Simulation summary

monoclinic FeAl(BO₃)₂ (C2, #5) by r2SCAN+U => average volume per atom 8.9 Å3/atom
cubic LiHfFeAs (F4̄3m, #216) by r2SCAN+rVV10 => average volume per atom 13.0 Å3/atom
hexagonal ScPt₃Ga₆ (P6₃/mcm, #193) by r²SCAN => average volume per atom 16.3 Å3/atom
antifluorite Mg₂Sn by r²SCAN => average volume per atom 25.8 Å3/atom [experiment: volume 25.80 Å³/atom (diffraction)]
tetragonal BaNd₂PdO₅ (P4/mbm, #127) by r²SCAN => average volume per atom 15.0 Å3/atom [experiment: volume 14.88 Å³/atom (diffraction)]
monoclinic Y₄ZrRuRhN (Cc, #9) by r²SCAN => average volume per atom 21.4 Å3/atom
rhombohedral BePtO₃ (R3̄c, #167) by r²SCAN => average volume per atom 9.3 Å3/atom
tetragonal BiPtO (P4/nmm, #129) by r²SCAN => average volume per atom 18.2 Å3/atom
YCrS3 (Pnma) by r²SCAN => average volume per atom 18.2 Å3/atom
NaYSnS4 (P2/c) by HSEsol => average volume per atom 24.5 Å3/atom
alpha-AlF3 (R-3c) by r²SCAN => average volume per atom 10.8 Å3/atom [experiment: volume 10.92 Å³/atom (diffraction)]
orthorhombic K₂Cd₃Te₄ (Pnma, #62) by r2SCAN+rVV10 => average volume per atom 34.6 Å3/atom
HoCoNiB2 (I-4m2) by GGA-PBEsol => average volume per atom 11.1 Å3/atom
rhombohedral Cu₆HfTaTe₇I (R3m, #160) by r2SCAN+rVV10 => average volume per atom 25.7 Å3/atom
monoclinic GaAl₅Te₉ (Cm, #8) by r²SCAN => average volume per atom 32.7 Å3/atom
tetragonal La₃Ag (P4/mmm, #123) by r²SCAN => average volume per atom 32.2 Å3/atom
Na2BaO (I4/mmm) by r²SCAN => average volume per atom 28.9 Å3/atom
tetragonal Li₃Mn₅Ni₅Ge₅ (I4̄m2, #119) by r²SCAN => average volume per atom 13.0 Å3/atom
Na3AlNb2O6 (R-3m) by r²SCAN => average volume per atom 10.4 Å3/atom
Sr3La2O5 (I4/mmm) by r²SCAN => average volume per atom 17.1 Å3/atom
rhombohedral AlV₂N₃ (R3̄m, #166) by r²SCAN => average volume per atom 8.3 Å3/atom
tetragonal SrPtAl₄Si₂ (P4/mmm, #123) by r²SCAN => average volume per atom 18.6 Å3/atom
hexagonal LiMg₆Ga₃ (P6₃mc, #186) by GGA-PBEsol => average volume per atom 20.1 Å3/atom
BeScAlTiO6 (Pna21) by r²SCAN => average volume per atom 9.7 Å3/atom
monoclinic AgBiGe₂Se₄ (Cm, #8) by r2SCAN+D4 => average volume per atom 24.0 Å3/atom
monoclinic BiSbS₃ (C2/m, #12) by r2SCAN+D4 => average volume per atom 26.2 Å3/atom
tetragonal Mg₂IrAg (P4/mmm, #123) by r²SCAN => average volume per atom 16.3 Å3/atom
AgPtAuO4 (P2/m) by r²SCAN => average volume per atom 16.1 Å3/atom
orthorhombic MgAg₃ (Pmmn, #59) by r²SCAN => average volume per atom 17.4 Å3/atom [experiment: MgAg3 (Pm-3m): volume 17.34 Å³/atom (diffraction)]
cubic TiV₂O₇ (Pa3̄, #205) by r²SCAN => average volume per atom 15.7 Å3/atom
cubic Li₁₂U₃WN₁₂ (Im3̄m, #229) by r²SCAN => average volume per atom 11.3 Å3/atom
Sr2La3C10 (I4/mmm) by r²SCAN => average volume per atom 17.6 Å3/atom